DFT results

rSCAN predicts that ZnHfN2 [I-42d, No. 122] (remark: doubtful: it includes the strain energy of another functional's geometry) has an energy relative to the P3m1 structure of 98.50 meV/atom.

GGA-PBEsol predicts that BeAl2SiAs4 [I-42m, No. 121] (remark: without LO-TO splitting) has a highest zone-center phonon frequency of 505 cm-1.

GGA-PBEsol gives CsLi2Sb [Fm-3m, No. 225] (remark: doubtful) a mean electronic relative permittivity of 10.10 and a long-wavelength refractive index (mean over directions) of 3.178.

HSE gives Pb4Hg2Se4TeS [Cm] a computed smallest direct gap of 1.027 eV and a hole mass (harmonic mean over directions) of 0.371 m_e.

r2SCAN+D3(BJ)-ATM predicts that CsAuSe2O8 [P-1, No. 2] has a computed smallest direct gap of 2.489 eV.

SevenNet-0 (machine-learned potential) predicts that MgHfO3 [R-3, No. 148] has a volume of 11.7 Å³/atom.

SG4 predicts that TiTa5C3 [R3, No. 146] has a density of states within about 0.2 eV of the Fermi level of 0.523 states/eV per atom.

r2SCAN+D3(BJ) gives CdO [F-43m, No. 216] a volume of 16.3 Å³/atom. As measured, CdO (Fm-3m) has a volume of 12.95 Å³/atom (diffraction).

PET-OMat-S (machine-learned potential) gives ScBrI2 [P21/m, No. 11] (remark: doubtful: it relaxed to a cell whose proportions differ from the given one's by over 8%) a formation energy of -1.50 eV/atom.

GGA-PBEsol gives HfTi2C [Cmmm, No. 65] a bulk modulus of 137 GPa.

WC predicts that Ca2PN3 [Cmc21] has a computed smallest direct gap of 2.480 eV.

r²SCAN predicts that HfZrMoCu [F-43m, No. 216] (on the lattice of HfZrMoIr) has a lowest optical phonon at the zone centre (negative if imaginary) of 149.9 cm⁻¹, an electron-phonon coupling constant λ of 0.364 and an electrons' mean free path at 300 K of 5.915 nm.

HSE predicts that ordered Ge0.5Sn0.5VC [P3m1, No. 156] has a formation energy of 0.58 eV/atom.

LAK predicts that LiAgB2S4 [I-4, No. 82] has a volume of 16.0 Å³/atom.

MACE-MPA-0 (machine-learned potential) gives Na2CuAsS4 [I-42m, No. 121] a formation energy of -0.49 eV/atom.

PET-OMAD-S (machine-learned potential) gives YScCTe [P-6m2, No. 187] a bulk modulus of 96 GPa.

PET-OMat-S (machine-learned potential) gives Ti4NbWAl6 [C2/m, No. 12] a formation energy of -0.34 eV/atom.

SevenNet-l3i5 (machine-learned potential) predicts that MgScCu2 [Fm-3m, No. 225] (-1% biaxial strain in the (111) plane) (remark: without LO-TO splitting) has a highest zone-center phonon frequency of 258 cm-1.

GGA-PBEsol predicts that ordered CsMg0.5Cd0.5Br3 [Fm-3m, No. 225] (remark: without LO-TO splitting) has a highest zone-center phonon frequency of 218 cm-1.

HSE gives In2B3As4Sb [Cm, No. 8] a computed smallest direct gap of 0.821 eV.

r²SCAN predicts that SrMg2As2O8 [R-3, No. 148] has a computed band gap of 4.39 eV.

LDA predicts that SrAlSnH [P3m1, No. 156] has a lowest optical phonon at the zone centre (negative if imaginary) of 115.7 cm⁻¹.

PET-OMat-S (machine-learned potential) predicts that In3Al2N4Sb [Imm2] has a formation energy of -0.26 eV/atom.

HSE predicts that ordered Cd0.75Hg0.25Te [R3m, No. 160] (+1.5% uniaxial strain along [1-100]) has a volume of 35.5 Å³/atom.

GGA-PBEsol gives ZrCoAs [F-43m, No. 216] (+1.2% biaxial strain in the (001) plane) a computed band gap of 1.18 eV.

PET-OMat-S (machine-learned potential) gives Ti2Ir [I4/mmm] (remark: without LO-TO splitting) a highest zone-center phonon frequency of 352 cm-1.

r²SCAN predicts that Ga2SiTe [I-42d, No. 122] (+2% uniaxial strain along [001]) has a volume of 26.0 Å³/atom.

r2SCAN+D3(BJ) gives ordered Ge0.5Sn0.5S1.5Te0.5 [P3m1, No. 156] (-1% biaxial strain in the (0001) plane) (remark: doubtful: two programs disagree under rVV10) a strain normal to the (0001) plane of 0.772 %.

PET-OMAD-S (machine-learned potential) gives LaPtAl3 [I4mm, No. 107] a lowest optical phonon at the zone centre (negative if imaginary) of 75.85 cm⁻¹.

SevenNet-0 (machine-learned potential) gives MgPdZn2 [P4/mmm, No. 123] a lowest optical phonon at the zone centre (negative if imaginary) of 101.1 cm⁻¹.

HSE predicts that CdGa4Bi4Se [R3m, No. 160] has a computed band gap of 0.00 eV.

SevenNet-0 (machine-learned potential) predicts that TaAuAl [P-62m, No. 189] (remark: without LO-TO splitting) has a highest zone-center phonon frequency of 299 cm-1.